When HgO (Pnma) is measured, the volume is 16.07 Å³/atom (diffraction). montroydite (HgO) in Pnma was studied in r²SCAN, where its volume per atom equals 16.7 Å³/atom.
Within GGA-PBEsol, Lu3HfN4 in Pm-3m is found to have a volume per atom of 12.4 Å³/atom.
Within G₀W₀@r2SCAN (with r2SCAN's spin-orbit coupling added), 2H-InAs is found to have a calculated spin-orbit-corrected G0W0 minimum direct gap of 0.30 eV and a calculated difference between the direct and fundamental band gaps (G0W0+SOC) of 0.00 eV.
MgIn2P12N22 in Pm (temperature: 300) was studied in r²SCAN, where its four-phonon contribution to the total scattering rate of heat-carrying phonons at 300 K (BTE, r2SCAN) equals 3.2 % and its phonon mean-free-path at a normalised accumulated thermal conductivity of 0.5 at 300 K (Peierls–Boltzmann equation, r²SCAN) equals 264.8 nm.
beta-HfMo2O8 in C2/c was studied in r²SCAN, where its total magnetic moment per atom equals 0.00 μB per atom.
Within r²SCAN, ScB3 in P6/mmm is found to have a B_0 of 160 GPa.
Within r2SCAN+rVV10, InGaHf3N3SeCl in P-3 is found to have a calculated energy gap of 0.00 eV.
SrNi12B6 in R-3m was studied in r²SCAN, where its ratio of the two largest principal plasma energies (smaller/larger) equals 1, its solar-weighted absorptance of a planar surface equals 40 %, its luminous transmittance in daylight (10 nm film) equals 28 %, its −ε_1/ε_2 at 633 nm equals 0.32, its reflectance R at λ = 633 nm equals 60 % and its reflectance contrast between polarisations at 633 nm equals 0 points.
Within Eliashberg theory (on r2SCAN's linear response, with PBEsol's spin-orbit correction), ScHf2N2 in Immm is found to have a Sommerfeld coefficient γ (r2SCAN, SOC-corrected where applicable) of 8.63 mJ/(mol K²), an anisotropic Eliashberg T_c (r2SCAN, with any spin-orbit correction) of 4.7 K, a total EPC strength of 0.59, a superconducting T_c within the isotropic approximation to Eliashberg theory of 3.7 K, a spread of the SC gap Δ(k) over the FS (r2SCAN, incl. any SOC correction) of 86 % and a r2SCAN London penetration depth λ_L in the clean limit, including any SOC correction of 58 nm.
Li4IrN2 in P63/mmc was studied in r²SCAN, where its volume per atom equals 11.1 Å³/atom.
Cu2GeO3 in Cmc21 (temperature: 600, bands: hse06, carriers: holes, doping: 19) was studied in r2SCAN's bands fitted to HSE06's (with spin-orbit coupling), where its SOC-included HSE06 gap of the input bands equals 1.98 eV.
A (11-23)-oriented surface of WMo6 in R-3m was studied in r2SCAN+D4, where its surface energy per unit area equals 3.65 J m⁻².